Calculations on cubic NiSSe (P2<sub>1</sub>3) with SCAN (remark: doubtful: it includes the strain energy of another functional's geometry) yield a formation energy from the elements of -0.26 eV/atom.
With PBEsol, we obtain for monoclinic Hf<sub>2</sub>O<sub>8</sub>TiZr (Pm) (+1% strain applied along the [001] axis) an a-axis lattice constant of 6.290 Å, a lattice parameter b of 3.927 Å, a c-axis lattice parameter of 9.527 Å, a density ρ of 4.404 g/cc, a mean distance to the closest neighbouring atom of 1.931 Å and a shortest Ti–neighbor distance in the first coordination shell of 1.799 Å.
With PBEsol, we obtain for tetragonal GdGeSiZn<sub>2</sub> (I4mm) a magnetic moment per atom of 1.39 μ_B/atom.
With Stillinger-Weber (force field), we obtain for Cd3HgZn4Te8 (R3m) a G<sub>VRH</sub> of 19.58 GPa, a VRH-averaged elastic modulus E of 51.75 GPa, a C<sub>11</sub> of 82.25 GPa, a C<sub>12</sub> of 37.02 GPa, a C<sub>13</sub> of 31.34 GPa and a C<sub>33</sub> of 73.19 GPa.
With EAM (force field), we obtain for bcc Fe (Im-3m) (-0.8% uniaxial strain along [111]) a strain energy E<sub>s</sub> of 0.667 meV per atom and a uniaxial tensile stress (negative in compression) of -2.292 GPa.
Calculations on Pd8Sn3 (C2/m) (+4.5% uniaxial strain along [100]) with PET-OMAD-S (machine-learned potential) yield a strain energy E<sub>s</sub> of 5.889 meV per atom and a uniaxial tensile stress (negative in compression) of 2.521 GPa.
Calculations on monoclinic NbSe<sub>2</sub>Te<sub>2</sub>Zr (C2/m) with optB88-vdW yield a formation energy from the elements of -0.93 eV/atom.
Calculations on cubic Co<sub>8</sub>Cu<sub>4</sub>HfNb<sub>3</sub> (Pm-3m) with rMS-RPBEl yield an average DOS within approximately ±0.4 eV of the Fermi level of 0.591 states/eV per atom.
Calculations on tetragonal MoNb<sub>12</sub>W<sub>3</sub> (I4/mmm) ((001) plane strained biaxially by +0.5%) with r2SCAN yield an average DOS within approximately ±0.4 eV of the Fermi level of 1.084 states/eV per atom, a strain energy E<sub>s</sub> of 0.741 meV per atom and an avg. in-plane stress (+ = tension) of 1.371 GPa.
Calculations on triclinic C<sub>22</sub>H<sub>32</sub>S<sub>4</sub> (P-1) with r2SCAN+D3(BJ) yield a volume of 8.8 Å3/atom. Experimentally, it has a volume of 9.39 Å³/atom (293 K, diffraction).
With LDA, we obtain for rhombohedral Fe<sub>7</sub>Re<sub>6</sub> (R-3m) an average DOS within approximately ±0.4 eV of the Fermi level of 1.195 states/eV per atom, a spin polarization near the Fermi level of -2.81 % and a largest single-site spin moment (m<sub>max</sub>) of 0.957 μB.
Calculations on MgGaF5 (C2/c) with r2SCAN yield a m<sub>h</sub>* (harmonic average over directions) of 3.476 mₑ.
Calculations on orthorhombic Hg<sub>2</sub>RbScTe<sub>4</sub> (I222) ([010]–[100] shear strain: +2.25%) with r2SCAN yield a computed energy band gap of 1.51 eV.
With LDA (VWN), we obtain for Mo2N (I41/amd) (+3.6% shear strain between [110] and [001]) an average DOS within approximately ±0.2 eV of the Fermi level of 0.699 states/eV per atom.
With PBEsol, we obtain for tetragonal O<sub>4</sub>SiSr<sub>2</sub> (I4/mmm) a static dielectric constant of 16.1.
Calculations on GdKSe2 (R-3m) with r2SCAN yield a magnetic moment per atom of 1.75 μ_B/atom.
Calculations on tetragonal IrMnMoTa (P4<sub>2</sub>/mmc) with r2SCAN (remark: doubtful) yield a computed energy band gap of 0.00 eV.
Calculations on orthorhombic Bi<sub>2</sub>FeO<sub>6</sub> (Pnnm) with r2SCAN yield a magnetic moment per atom of 0.23 μ_B/atom.
Calculations on orthorhombic ClH<sub>2</sub>KO (Pmma) with PBEsol yield a volume of 18.1 Å3/atom.
Calculations on orthorhombic In<sub>2</sub>S<sub>2</sub>Te (Immm) with SevenNet-l3i5 (machine-learned potential) yield a volume of 28.7 Å3/atom.
Calculations on rhombohedral GaMg<sub>2</sub>N (R-3m) with r2SCAN+SOC yield a computed energy band gap of 0.00 eV.
Calculations on tetragonal BiSc<sub>4</sub>SeTe<sub>2</sub> (I4/mmm) with PBEsol yield a volume of 23.8 Å3/atom.
Calculations on AuCu2Al (P21/m) with PET-OMAD-S (machine-learned potential) yield a bulk modulus K of 134 GPa.
With r2SCAN, we obtain for tetragonal Cu<sub>2</sub>O<sub>2</sub>Sr (I4<sub>1</sub>/amd) ((001) plane strained biaxially by -1%) an electron effective mass m* of 0.32 mₑ.